orthorhombic Ni8CoFe3 (space group Pmmm), -1.5% biaxial strain in the (100) plane / EAM (force field) / volume: 11 Å³/atom
tetragonal TiOF2 (titanyl fluoride) (space group P4/mmm), at 3 GPa / DFT (PBE) / volume: 14 Å³/atom
monoclinic Bi6Cd4ICl (space group C2) / PET-OMat-S (machine-learned potential) / volume: 37 Å³/atom
LaCu3Pt2 (space group P6/mmm), +1.6% uniaxial strain along [1-100] / DFT (PBEsol) / volume: 17 Å³/atom
Ga3AlO6 (space group R3) / MACE-MPA-0 (machine-learned potential) / volume: 10 Å³/atom
trigonal Si2GeSn (space group P3m1), -1% biaxial strain in the (0001) plane / GFN1-xTB (tight binding) / volume: 25 Å³/atom
VCoGe (space group P63/mmc) / DFT (PBEsol) / volume: 12 Å³/atom
trigonal Ta4CN (space group P31m) / DFT (PBEsol) / volume: 13 Å³/atom
rhombohedral ZnMgSe2 (space group R3m) / PBEsol+D3(BJ) / volume: 23 Å³/atom
trigonal NbTiHfN3 (space group P3m1), -0.8% biaxial strain in the (0001) plane / DFT (PBE) / volume: 11 Å³/atom
monoclinic Ti2SiGe (space group P2/m), -1.5% biaxial strain in the (001) plane / DFT (PBEsol) / volume: 15 Å³/atom
tetragonal Hf2LaKO6 (space group P4/mmm) / r2SCAN meta-GGA / volume: 14 Å³/atom
Cr2Te3 (space group R-3), +0.5% biaxial strain in the (11-20) plane / DFT (PBEsol) / volume: 24 Å³/atom; vs measured: unstrained Cr2Te3 (P-31c): volume 24.27 Å³/atom (diffraction)
hexagonal Zr3C2 (space group P6_3/mmc), at 2 GPa / DFT (PBEsol) / volume: 15 Å³/atom
cubic FePd (space group Pm-3m) / EAM (force field) (remark: not the ground state) / volume: 13 Å³/atom
Hf2Ti5N7 (space group C2/m), C2/m order with 43% unlike pairs / DFT (PBEsol) / volume: 10 Å³/atom